First-principles data

## Au₆In₂SnSb (gold indium tin antimonide) (P-6m2)
PET-OMat-S (machine-learned potential) results
remark: without LO-TO splitting
highest optical phonon frequency at Γ: 149 cm-1

## Li₂CaAg₂Sb₂ (lithium calcium silver antimonide) (R-3m)
PET-OMAD-S (machine-learned potential) results
remark: without LO-TO splitting
highest optical phonon frequency at Γ: 341 cm-1

## intermetallic LuRuZn₄ (F-43m)
HSE06 results
remark: without LO-TO splitting
highest optical phonon frequency at Γ: 314 cm-1

## intermetallic HfTa₂Fe₃ (P4/mmm)
LDA results
remark: without LO-TO splitting
highest optical phonon frequency at Γ: 211 cm-1

## In₅GaAs₄Sb₂ (P3m1)
PBEsol results
remark: without LO-TO splitting
highest optical phonon frequency at Γ: 243 cm-1

## C12H30I4N2 (C2/m), at 1.5 GPa
PBEsol results
remark: without LO-TO splitting
highest optical phonon frequency at Γ: 3083 cm-1
experiment: C12H30I4N2 (C2/m) at ambient pressure: highest zone-centre phonon = 3011 cm⁻¹ (ATR infrared)

## rock-salt CdO, +2.25% strain applied along the [001] axis
LDA results
remark: without LO-TO splitting
highest optical phonon frequency at Γ: 290 cm-1
experiment: unstrained CdO (rocksalt, Fm-3m): highest zone-centre phonon = 262 cm⁻¹ (infrared measurements)

## intermetallic Ir₂PtNi (Cmcm)
PBEsol results
remark: without LO-TO splitting
highest optical phonon frequency at Γ: 219 cm-1

## Sn6Ge5Si5 (P3m1)
GFN1-xTB (tight binding) results
remark: without LO-TO splitting
highest optical phonon frequency at Γ: 425 cm-1

## Fe4Pt3Pd (Pmmm)
PBEsol results
remark: without LO-TO splitting
highest optical phonon frequency at Γ: 244 cm-1

## NbWSe₄ (niobium tungsten selenide) (Cm)
GFN1-xTB (tight binding) results
remark: without LO-TO splitting
highest optical phonon frequency at Γ: 291 cm-1

## SnZnSSe (P6₃mc)
MACE-MPA-0 (machine-learned potential) results
remark: without LO-TO splitting
highest optical phonon frequency at Γ: 274 cm-1